According to r2SCAN+U, cubic TlMnCl3 has an atomic volume of 25.4 Å³/atom.
At the r2SCAN level, La2Mn2Co13Br2 in P321 (remark: the magnetic order is undecided) shows a maximum magnetic moment on an individual atom of 3.32 μB, a magnetisation μ0M of 1.03 T, a Fermi-level spin polarization magnitude of 45 % and a min(E_non-FM) − EFM of 0.0 meV per magnetic atom.
At the r2SCAN level, LaCoMnO6 in P312 shows an atomic volume of 11.9 Å³/atom.
At the r2SCAN level, ZnTh(BO3)2 in I-42d shows an E_f of -2.84 eV per atom.
According to r2SCAN, MnBe in Pm-3m has an atomic volume of 10.1 Å³/atom.
According to PBEsol, B2 ZrCo in Pm-3m (remark: the magnetic order is undecided) has a maximum magnetic moment on an individual atom of 0.30 μB, a magnetisation μ0M of 0.10 T, a Fermi-level spin polarization magnitude of 12 % and a min(E_non-FM) − EFM of 0.0 meV per magnetic atom.
According to r2SCAN, Sr2FeZn3As4 in P3m1 has an E_f of -0.72 eV per atom.
At the r2SCAN level, KSrAs in P4/nmm shows an atomic volume of 38.1 Å³/atom.
According to HSE06, SrZn(CO3)2 in I-42d has a calculated direct band gap of 6.24 eV.
At the r2SCAN level, AlOF in P4/mmm shows a net magnetic moment μ of 0.00 μB/atom.
According to r2SCAN+rVV10, anti-Ruddlesden-Popper Ba4Sb2O in I4/mmm has an atomic volume of 35.9 Å³/atom. Measurements on Ba4Sb2O (I4/mmm) find a volume of 33.55 Å³/atom (diffraction).
At the r2SCAN, by a search for non-collinear orders level, MnRh in Pm-3m shows a M_tot (noncollinear) of 0.00 μB per formula unit.
According to r2SCAN, PrMnSiH in P4/nmm (remark: 4f moments left out) has a maximum magnetic moment on an individual atom of 3.56 μB, a magnetisation μ0M of 0.00 T, a Fermi-level spin polarization magnitude of 0.0 % and a min(E_non-FM) − EFM of -230 meV per magnetic atom.
At the r2SCAN+U level, CuMnCl4 in I-4m2 shows an E_f of -1.11 eV per atom.
At the r2SCAN level, Mo3Mn4P4 in Amm2 shows a theoretical density of 6.88 g/cc, a ΔE vs. competing phases of 47 meV/atom, a cohesive energy of 4.45 eV per atom and a DOS at EF of 0.46 per eV per atom.
According to r2SCAN+U, CsFeF4 in P4/mmm has a maximum magnetic moment on an individual atom of 4.03 μB, a magnetisation μ0M of 0.00 T and a min(E_non-FM) − EFM of -107 meV per magnetic atom.